* ScTe5(010) surface in Cmcm: r2SCAN+D4 surface energy σ 0.12 J/m^2
* TiV3O9 in Cc: HSE06, on the structure from r2SCAN+U electronic dielectric constant 4.65
* CdGa4As4S in Cm: r2SCANh V/N 23.1 Å³ per atom
* Li2ThAu4 in I4/mmm: r²SCAN formation energy per atom -0.68 eV per atom
* Cr2TiTe4 in C2/m, (30-1) surface: r²SCAN WF 4.86 eV
* CoNi3Si8 in Pm-3m: r²SCAN formation energy per atom -0.41 eV per atom
* Zn3MnFe8O16 in P-4m2: r2SCAN+U maximum magnetic moment on an individual atom 4.01 μ_B, spontaneous magnetization 0.00 T, energy change from FM to the most stable non-FM ordering -64 meV per magnetic atom
* Li2Ti7Nb6O30 in P3: HSE formation energy per atom -2.89 eV per atom
* ZrRh2Au in P4/mmm: r²SCAN bulk elastic modulus 210 GPa
* Cs2TeS2 in Cmc21: r2SCAN+rVV10 maximum electromechanical coupling coefficient k_t² 6.8 %, largest d_33 over all crystal orientations 14.7 pC/N, maximum longitudinal piezoelectric stress coefficient 0.41 C/m², maximum e31,f 0.17 C/m², maximum longitudinal piezoelectric voltage coefficient 177.8 mV m/N, (e31,f²/ε)_max 0.4 GPa
* ringwoodite (magnesium orthosilicate): r²SCAN V/N 9.3 Å³ per atom; vs measured: volume 9.36 Å³/atom (diffraction)
* Ba3La4O9 in R3: ensemble Monte Carlo (on r2SCAN's valleys corrected by HSE06) electron mobility parallel to the electric field (Monte Carlo) 43 cm2/V·s, electron ⟨E⟩ at 20 kV/cm 0.044 eV, average electron velocity over the first 50 nm at 20 kV/cm 0.08 10⁷ cm/s, electron drift velocity under an applied field of 20 kV/cm 0.0834 10⁷ cm/s